A Cd_Al center (6-fold site) in YAl3N4 [C2/m, No. 12] (1 in 12) was studied in DFT-PBE, where its lattice parameter a equals 10.19 angstrom, its b-axis lattice constant equals 3.051 angstrom, its c equals 5.564 angstrom, its average bond length at the dopant site (6 nearest neighbors) equals 2.367 angstrom and its lattice volume change on a per-atom basis equals 2.602 %.
Pb substituting for Li (site 1 of 2) in NaAg3Li4S4 [P-43m] (12.5% Pb) was studied in DFT-PBE, where its lattice parameter a equals 6.203 angstrom, its average bond length at the dopant site (4 nearest neighbors) equals 2.851 angstrom and its lattice volume change on a per-atom basis equals 7.530 %.
Within DFT-PBEsol, antifluorite dilithium telluride is found to have a lattice parameter a of 6.447 angstrom, a ρ_calc of 3.506 g/cc, a ⟨dNN⟩ of 2.792 angstrom and a separation of the closest pair of atoms of 2.792 angstrom. In experiments on it, a = 6.517 Å and the density is 3.39 g/cm³ (fluorite, X-ray).
HfRu [R-3m, No. 166] was studied in DFT-PBEsol, where its lattice parameter a equals 4.527 angstrom, its c equals 5.549 angstrom, its ρ_calc equals 14.14 g/cc, its ⟨dNN⟩ equals 2.773 angstrom and its mean separation ⟨d⟩ between hafnium and its 8 closest neighbors equals 2.773 angstrom.
A S_Cl center in vacancy-ordered double perovskite cesium titanium(IV) chloride (1 in 24) was studied in DFT-PBEsol, where its lattice parameter a equals 10.18 angstrom, its average distance from the dopant site to its nearest neighbor equals 2.293 angstrom and its lattice volume change on a per-atom basis equals 0.141 %.
WSSe [P3m1, No. 156] was studied in PBE+D3(BJ), where its lattice parameter a equals 3.213 angstrom and its c equals 24.89 angstrom.
Within DFT (r2SCAN), GaAl3P4 [Cc] is found to have a lattice parameter a of 13.39 angstrom, a b-axis lattice constant of 7.732 angstrom, a c of 6.697 angstrom and a cell angle beta (conventional cell) of 109.5 deg.
Within PBE+D3(BJ), Al4Se3S [P3m1] is found to have a lattice parameter a of 3.684 angstrom and a c of 16.18 angstrom.